First-principles data

## Zr2B (R-3m, #166)
r2SCAN results
mean atomic volume: 17 A^3/atom

## K2SiP2 (Ibam)
r²SCAN+rVV10 results
mean atomic volume: 27 A^3/atom

## ZrSeS (P-3m1, #164)
r²SCAN+rVV10 results
mean atomic volume: 24 A^3/atom

## NaBeSb (P6_3/mmc, #194)
r2SCAN results
mean atomic volume: 23 A^3/atom
measured: volume = 23.10 Å³/atom (diffraction)

## SrHgPb (P63/mmc)
r2SCAN results
mean atomic volume: 32 A^3/atom

## RbGeBrCl2 (P21/m)
r²SCAN+rVV10 results
mean atomic volume: 31 A^3/atom

## Na2MoO3(TeO3) (R3, #146)
r2SCAN results
mean atomic volume: 14 A^3/atom

## AgAuBr4 (I4/mcm, #140)
optB86b-vdW results
mean atomic volume: 27 A^3/atom